With LDA, we obtain for tetragonal ZrTiAu [No. 107] (remark: without LO-TO splitting) a highest Γ-point phonon frequency of 265 cm-1.

With PBEsol, we obtain for tetragonal Ir2PtNiAl2 [No. 99] (remark: without LO-TO splitting) a highest Γ-point phonon frequency of 390 cm-1.

With r²SCAN, we obtain for rhombohedral SrTiF6 [No. 166] (remark: without LO-TO splitting) a highest Γ-point phonon frequency of 633 cm-1.

With PET-OMat-S (machine-learned potential), we obtain for tetragonal Ta2Cr [No. 129] (remark: without LO-TO splitting) a highest Γ-point phonon frequency of 288 cm-1.

Calculations on trigonal Ga3AlP2Sb2 [No. 156] with MACE-MPA-0 (machine-learned potential) (remark: without LO-TO splitting) yield a highest Γ-point phonon frequency of 386 cm-1.

With PBEsol, we obtain for rhombohedral ZnGeN2 [No. 166] (remark: without LO-TO splitting) a highest Γ-point phonon frequency of 629 cm-1. As measured, ZnGeN2 (Pna21) has a highest zone-centre phonon of 785.9 cm⁻¹ (single crystal, polarized micro-Raman).

With MACE-MPA-0 (machine-learned potential), we obtain for SrCd2Ag3 [P6/mmm] (remark: without LO-TO splitting) a highest Γ-point phonon frequency of 149 cm-1.

Calculations on rhombohedral Na2LiRhCl6 [No. 146] (+1.6% uniaxial deformation along [0001], cell otherwise fixed) with PBEsol (remark: without LO-TO splitting) yield a highest Γ-point phonon frequency of 330 cm-1.

With PBEsol, we obtain for Hg2Zn3S2Te3 [R3m] (+3% shear strain between [1-100] and [11-20]) (remark: doubtful: differences from other cells or methods may come from unequal k-meshes, smearings or other settings; without LO-TO splitting) a highest Γ-point phonon frequency of 308 cm-1.

With r²SCAN, we obtain for ZrCu2Zn [Fm-3m] (remark: without LO-TO splitting) a highest Γ-point phonon frequency of 224 cm-1.

Calculations on VRuGe [P-6m2] with PBEsol (remark: without LO-TO splitting) yield a highest Γ-point phonon frequency of 298 cm-1.

Calculations on orthorhombic GaAsO4 [No. 65] (lattice fixed to that of AlAsO4) with PBEsol (remark: without LO-TO splitting) yield a highest Γ-point phonon frequency of 877 cm-1.